Computed values

OFR2 gives Ru2SnPb3 in Fmm2 a calculated band gap of 0.0 eV.
r2SCAN+SOC predicts that the (001) rock-salt strontium polonide surface (6.8 Å film) has a calculated band gap of 1.7 eV.
DD-PBE0 predicts that SrCaSCl2 in P2/m has a calculated band gap of 5.9 eV.
GGA-PBEsol predicts that the (110) Pb3Sn2S3Se2 surface in I4mm (11.8 Å film) has a calculated band gap of 0.7 eV.
HSE gives a (100)-oriented surface of SrS3 (strontium trisulfide) in Aea2 (13.5 Å film) a calculated band gap of 2.2 eV.
HSE06+D3(BJ) gives an atomically thin sheet of MgZnBi in C2/m (2 layers) a calculated band gap of 0.0 eV.
DSH gives KC2N2I in C2/m a calculated band gap of 7.9 eV.
optB86b-vdW predicts that LaYRuCu in F-43m has a calculated band gap of 0.0 eV.
In experiments on bulk CaAlSi (P-6m2), the band gap is 0 eV (a metal, no gap). HSE gives the (100) CaAlSi surface in I4_1md (4.2 Å film) (remark: doubtful) a calculated band gap of 0.3 eV.
r²SCAN predicts that Rb3TaSe3Te in Cmc2_1 has a calculated band gap of 2.2 eV.
GGA-PBEsol predicts that Zr2Rh12AlGa in I4/mmm has a calculated band gap of 0.0 eV.
HSE predicts that Sc2FeCo3 in P6_3/mmc has a calculated band gap of 0.0 eV.
GGA-PBEsol gives the (110) Nb2MoNi surface in P4/mmm (4.5 Å film) a calculated band gap of 0.0 eV.
r2SCAN+SOC gives the (11-20) Au2SnSb surface in R-3m (4.1 Å film) a calculated band gap of 0.0 eV.
WC gives CaMgF4 in I4_1md a calculated band gap of 6.7 eV.
r²SCAN gives the (010) surface of AgBi2O3F in P21/m (5.3 Å film) a calculated band gap of 2.2 eV.
HSE predicts that the (010) InAlS2 surface in Ima2 (13.5 Å film) has a calculated band gap of 1.7 eV.
HSE predicts that Na3BaSr2AsSb2 in Amm2 has a calculated band gap of 1.6 eV.
DFT-LDA predicts that Sr3Au4Al2 in C2/m has a calculated band gap of 0.0 eV.
HSE predicts that BeHg3S4 in P-43m has a calculated band gap of 1.4 eV.
DFT-LDA predicts that LaNiGeN in P4/nmm has a calculated band gap of 0.0 eV.
BEEF-vdW gives the (0001) CoAl3 surface in P6_3/mmc (11.2 Å film) a calculated band gap of 0.0 eV.
MS0 gives the (110) surface of RbK4F5 in C2/m (10.8 Å film) a calculated band gap of 4.7 eV.
PBEsol+DMFT predicts that Hf2TaNbCr2N6 in C2 has a calculated band gap of 0.0 eV.
HSE predicts that the (100) Pb4SnSe5 surface in Immm (4.3 Å film) has a calculated band gap of 2.0 eV.
HSE predicts that the (010) CoAl2Si2 surface in C2/m (7.3 Å film) has a calculated band gap of 0.0 eV.
When Bi4MoWO12 (alloy, Pca21) is measured, the band gap is 2.59 eV (diffuse reflectance). HSE gives Bi4MoWO12 in C2 a calculated band gap of 3.1 eV.
GGA-PBEsol gives the (100) Hf3C2O surface in C2/m (14.6 Å film) a calculated band gap of 0.0 eV.
mTASK gives an atomically thin sheet of Bi3Sb3S2Te7 in P1 (1 layer) a calculated band gap of 1.5 eV.
optB88-vdW gives the (101) surface of Nb4GaGe in P4/mcc (6.0 Å film) a calculated band gap of 0.0 eV.
v2-sregTM predicts that KFeGaH6 in C2 has a calculated band gap of 1.5 eV.
HSE gives the (11-20) surface of NiAgAl3 in R3m (5.7 Å film) a calculated band gap of 0.0 eV.